{"formula": "orthorhombic H₂TeO₄", "sg": "No. 19", "case": "biaxial ε∥ = -1.5%, (001) plane", "xc": "r2SCAN+D3(BJ)", "cell length a [Å]": 4.576, "cell length b [Å]": 7.576, "unit-cell edge length c [Å]": 8.734, "ρ [g/cm³]": 4.247, "average distance from each atom to its closest neighbor [Å]": 1.322, "shortest center-to-vertex distance in the H coordination polyhedron [Å]": 0.986}
{"formula": "tetragonal NaAlGe", "sg": "No. 129", "lab value": "a = 4.164, c = 7.427 Å (diffraction)", "xc": "PBEsol", "cell length a [Å]": 4.151, "unit-cell edge length c [Å]": 7.370, "ρ [g/cm³]": 3.206, "average distance from each atom to its closest neighbor [Å]": 2.783}
{"formula": "tetragonal Nb₂O₅", "sg": "No. 139", "case": "P = 2 GPa", "lab value": "Nb2O5 (phase not stated) at ambient pressure: density = 4.47 g/cm³ (theoretical (fully dense))", "xc": "r2SCAN", "cell length a [Å]": 5.228, "ρ [g/cm³]": 3.396, "average distance from each atom to its closest neighbor [Å]": 1.899, "mean distance between the niobium site and the 5 closest atoms [Å]": 1.907}
{"formula": "nickeline (NiAs)", "sg": "No. 194", "case": "P = 10 GPa", "lab value": "NiAs (hexagonal, P63/mmc) at ambient pressure: density = 7.72 g/cm³; NiAs (niccolite, P63/mmc) at ambient pressure: a = 3.618, c = 5.034 Å (298 K, X-ray diffraction)", "xc": "PBEsol", "cell length a [Å]": 3.533, "unit-cell edge length c [Å]": 4.853, "ρ [g/cm³]": 8.460, "average distance from each atom to its closest neighbor [Å]": 2.373, "shortest center-to-vertex distance in the As coordination polyhedron [Å]": 2.373, "longest center-to-vertex distance in the As coordination polyhedron [Å]": 2.373}
{"formula": "GeSnO2", "sg": "P4mm", "case": "at 2 GPa", "xc": "PBE+D3(BJ)", "cell length a [Å]": 3.690, "unit-cell edge length c [Å]": 4.407, "ρ [g/cm³]": 6.180, "average distance from each atom to its closest neighbor [Å]": 2.119, "mean distance between the germanium site and the 4 closest atoms [Å]": 2.087}
{"formula": "hexagonal Ni₂HgSn", "sg": "No. 187", "xc": "PBEsol", "cell length a [Å]": 5.258, "unit-cell edge length c [Å]": 8.442, "ρ [g/cm³]": 10.76, "average distance from each atom to its closest neighbor [Å]": 2.589}
{"formula": "orthorhombic AgCuS", "sg": "No. 63", "case": "-1.2% uniaxial strain parallel to [100]", "lab value": "AgCuS (Cmcm): a = 4.06, b = 6.66, c = 7.99 Å (diffraction, on the paper's own axes); unstrained AgCuS (stromeyerite, Cmcm): density = 6.33 g/cm³ (calculated from X-ray cell)", "xc": "r2SCAN", "cell length a [Å]": 3.890, "cell length b [Å]": 6.813, "unit-cell edge length c [Å]": 8.297, "ρ [g/cm³]": 6.147, "average distance from each atom to its closest neighbor [Å]": 2.316, "shortest center-to-vertex distance in the Cu coordination polyhedron [Å]": 2.254}
{"formula": "Ga5AsSb4", "sg": "P4/mmm", "xc": "r2SCAN", "cell length a [Å]": 3.742, "unit-cell edge length c [Å]": 15.91, "ρ [g/cm³]": 6.789, "average distance from each atom to its closest neighbor [Å]": 2.986}